According to PET-OMAD-S (machine-learned potential), RuIr in P4/mmm has a bulk elastic modulus of 345 GPa.
At the r2SCAN meta-GGA level, cubic K2PtBr6(111) in Fm-3m (film thickness 11.5 Å) shows a γ_surf of 0.08 J/m^2.
At the DFT (PBE) level, a neutral V(Ti) center in Ti2InC MAX phase (periodic cell with 32 atoms) shows a mean density of states in a window of roughly ±0.4 eV centred on E_F of 0.501 states/eV per atom.
At the MACE-MPA-0+D3(BJ) (machine-learned potential) level, a two-dimensional (2D) nanosheet of BiSb3Te6 in Pm (1L nanosheet) shows a formation energy from the elements of -0.07 eV atom⁻¹.
In the lab, bulk PbFCl (P4/nmm) shows a band gap of 5.2 eV (single crystal, reflection spectroscopy). At the HSE06 hybrid DFT level, the (100) facet of matlockite (PbFCl) (film thickness 4.1 Å) shows a theoretical electronic band gap of 4.82 eV.
According to optB86b-vdW, a neutral Se(S) center (site 3 of 3) in Pb6S5Se in P2/m (24-site supercell, all Δμ = 0 relative to the elemental phases) (remark: doubtful: it includes the strain energy of another functional's geometry) has an E_form of 0.20 eV.
According to r2SCAN+rVV10, CuAuAgSn in F-43m has a mean density of states in a window of roughly ±0.4 eV centred on E_F of 0.233 states/eV per atom.
At the DFT (PBE) level, LaFeSi(100) in P4/nmm (film thickness 4.0 Å) (remark: doubtful: it includes the strain energy of another functional's geometry) shows a γ_surf of 1.42 J/m^2.
At the r2SCAN meta-GGA level, SnMgO2(010) in P21/m (film thickness 3.5 Å) (remark: doubtful: it includes the strain energy of another functional's geometry) shows a γ_surf of 0.85 J/m^2.
According to DFT (PBE), the (100) surface of Zn5S2Se2Te in I-4m2 (6.1 Å film) has an E_vac − E_CBM of 3.74 eV.
At the DFT (PBEsol) level, the (10-10) surface of Au5CuSn6 in P-3m1 (11.2 Å film) shows a mean distance to the closest neighbouring atom of 2.719 Å, a film thickness measured between the outermost atomic centers of 9.607 Å and a shortest nearest-neighbor distance of 2.558 Å.
At the DFT (PBEsol) level, a Zn(Al) center (site 1 of 3) in GaAl3Sb4 in R3m (dopant: Zn, 16.7%) shows a lattice parameter a of 4.335 Å, a c-axis lattice parameter of 42.61 Å, an average bond length at the dopant site (4 nearest neighbors) of 2.630 Å and an atomic volume change ΔΩ/Ω_0 of -0.906 %.
At the DFT-LDA level, a neutral V(Al) center in InAlPSb in Pmm2 (periodic cell with 32 atoms) (remark: doubtful: the moment doesn't fit the electron count, so bands are partly filled on this k-mesh) shows a M_tot per cell of 0.760 Bohr magnetons and a maximum local spin moment of 0.137 Bohr magnetons.
At the WC level, Li3Ga2 in R-3m shows a mean density of states in a window of roughly ±0.2 eV centred on E_F of 0.186 states/eV per atom.
At the PET-OMat-S (machine-learned potential) level, a two-dimensional (2D) nanosheet of Ga6TeSe5 shows a formation energy from the elements of -0.54 eV atom⁻¹.
According to MACE-MPA-0 (machine-learned potential), In2GaAlS6 in R3 has an average volume per atom of 20.4 Å^3/atom.